First-principles data

* Sc2GeSe in I41/amd, tetragonal: r²SCAN compression modulus 82 GPa
* gadolinium copper silicide (GdCuSi2) in Cmcm, orthorhombic: r²SCAN V/N 17.0 Å3/atom
* Ga4Sb3As(101) in I-42m, tetragonal: r²SCAN surface energy per unit area 0.72 J/m2
* Ca3Ga2Ge3O12 in Ia-3d: r²SCAN ρ 4.83 g cm⁻³, E_compound − E_competing phases -47 meV atom⁻¹, cohesive energy 5.35 eV atom⁻¹
* cesium thulium cadmium selenide (CsTmCdSe3) in Cmcm, orthorhombic: r2SCAN+rVV10 heat of formation -1.60 eV atom⁻¹
* In5As3Se3(110) in Pmm2, orthorhombic: r²SCAN (remark: on (110), next to In and Se) DFT-r2SCAN energy of side-by-side H2 dissociation products 0.12 eV
* barium calcium phosphide (Ba2CaP2) in Ibam, orthorhombic: r2SCAN+rVV10 ρ 3.78 g cm⁻³, E_compound − E_competing phases 23 meV atom⁻¹, cohesive energy 4.04 eV atom⁻¹
* CaTm2Ge4O12 in Cmme, orthorhombic: HSE06 (remark: 4f levels left out) theoretical min. direct gap 5.20 eV, theoretical band-gap energy (incl. SOC) 5.20 eV
* barium hafnium tungsten oxide (Ba16Hf7WO32) in P4/mmm, tetragonal: PBE0 V/N 16.6 Å3/atom
* CaMnSi2O6 in C2/c: r2SCAN+U+rVV10 heat of formation -3.04 eV atom⁻¹; vs lab value: formation enthalpy -2947.2 kJ/mol, or -3.0546 eV/atom (clinopyroxene, 298 K)
* copper niobium oxide (Cu2Nb8O21) in C2/m, monoclinic, (010) face: r²SCAN surface energy per unit area 0.78 J/m2
* intermetallic VPt(101) in P4/mmm, tetragonal: r²SCAN vacuum work function 4.71 eV
* cesium indium fluoride (CsInF3) in Fm-3m, cubic: r2SCAN, harmonic r2SCAN-calculated lowest optical vibrational frequency at Γ (minus sign for imaginary modes) -25 cm-1, highest Γ-point phonon frequency without LO-TO splitting (r2SCAN) 475 cm-1, lowest phonon frequency at cell-doubling wave vectors from r2SCAN (negative values denote imaginary modes) -29 cm-1, r2SCAN imaginary soft-mode frequency (most negative value, 0 if none) -34 cm-1, r²SCAN maximum phonon frequency ω_max 475 cm-1
* intermetallic ScReAl(010) in Imma, orthorhombic: r²SCAN surface energy per unit area 2.11 J/m2
* Ni2InSbO6 in R3: r2SCAN+U largest atom-resolved magnetic moment 1.69 μB, net magnetization 0.00 T, energy gain of the FM state over the most stable alternative spin configuration -21 meV per magnetic atom; vs lab value: ordered moment 1.89 μB (trigonal corundum-related Ni3TeO6 type, for Ni, 1.7 K, neutron powder diffraction)
* ZrTeSe in P21/m: r2SCAN+rVV10 modulus of elasticity in shear 20 GPa, elastic modulus (E) 48 GPa